## berthierite (FeSb2S4)
HSEsol results
formation energy per atom: -0.4 eV per atom
experimental value: formation enthalpy -256.2 kJ/mol (298.15 K, critical compilation of equilibrium and calorimetric data)

## L12 Cu3Au [Pm-3m]
optB88-vdW results
formation energy per atom: 0.0 eV per atom
experimental value: formation enthalpy -0.07372 eV/atom (quoted from Orr)

## BiTaO4 [Pnna]
HSE06 results
formation energy per atom: -2.3 eV per atom

## Cs2Sb [Pnma]
LDA results
formation energy per atom: -0.5 eV per atom